Compound	Symmetry	Case	lab value	Functional	Remark	Top optical phonon [cm-1]
Ag<sub>2</sub>HgGeS<sub>4</sub>	#121	ε<sub>biax</sub> = -3% in the (001) plane, all other strains zero	-	HSE	without LO-TO splitting	414
MgHfIrTl	#216	keeping the MgHfIrAl lattice	-	GGA-PBEsol	without LO-TO splitting	317
WSSe	#160	-	WSSe (Janus 2H-type monolayer, P3m1): highest zone-centre phonon 423 cm⁻¹ (monolayer, 10 K, Raman)	rev-vdW-DF2	without LO-TO splitting	409
LiCu<sub>2</sub>BiS<sub>4</sub>	#121	(001) in-plane biaxial strain of -1.5%	-	GGA-PBEsol	without LO-TO splitting	438